AM05 gives GaBNP (space group P3m1) ((0001) in-plane biaxial strain of +3.6%, no out-of-plane cell relaxation) a strain energy per atom of 36.64 meV per atom and an average in-plane stress (σ_xx + σ_yy)/2 (tensile > 0) of 12.99 GPa.

RPBE+D3 predicts that zincblende beryllium telluride (uniaxial strain ∥ [111]: +1%) has a direction-averaged hole mass m_h (harmonic mean) of 0.273 m0.

rSCAN gives Heusler ScPd2Al a D(E) averaged from about 0.2 eV below to about 0.2 eV above E_F of 0.451 states/eV per atom and a mean Fermi speed of 6.686 10⁵ m/s.

r²SCAN gives epsilon-titanium dihydride (space group I4/mmm) a D(E) averaged from about 0.2 eV below to about 0.2 eV above E_F of 0.339 states/eV per atom, an intraband plasma frequency ω_p (isotropic average) of 3.236 eV, an in-plane Drude plasma frequency of 3.174 eV, an unscreened plasma frequency along c of 3.359 eV, an orientationally averaged ρλ figure of merit of 16.05 10⁻¹⁶ Ω m² and a ρ_0λ within the basal plane of 16.68 10⁻¹⁶ Ω m².

DFT-LDA predicts that TiSi2C3 (space group P3m1) has a formation energy per atom of -0.12 eV atom⁻¹.

PET-OMAD-S (machine-learned potential) predicts that potassium tetrafluorobromate(III) (space group I4/mcm) (remark: without LO-TO splitting) has a maximum zone-center phonon frequency (no LO-TO splitting) of 508 cm-1. When it is measured, the highest zone-centre phonon is 530 cm⁻¹ (Raman spectroscopy).

GGA-PBEsol gives the Ta-Ag-Co compound TaAgCo2 (space group P4/mmm) (at the lattice parameters of TaRuCo2) a ⟨d_NN⟩ of 2.602 Å and a mean distance d_avg of the 12 nearest atoms from the Ag site of 2.607 Å.

GGA-PBE gives body-centered tetragonal indium metal a volume of 27.5 A^3/atom. In the lab, In (I4/mmm) shows a volume of 26.02 Å³/atom (diffraction).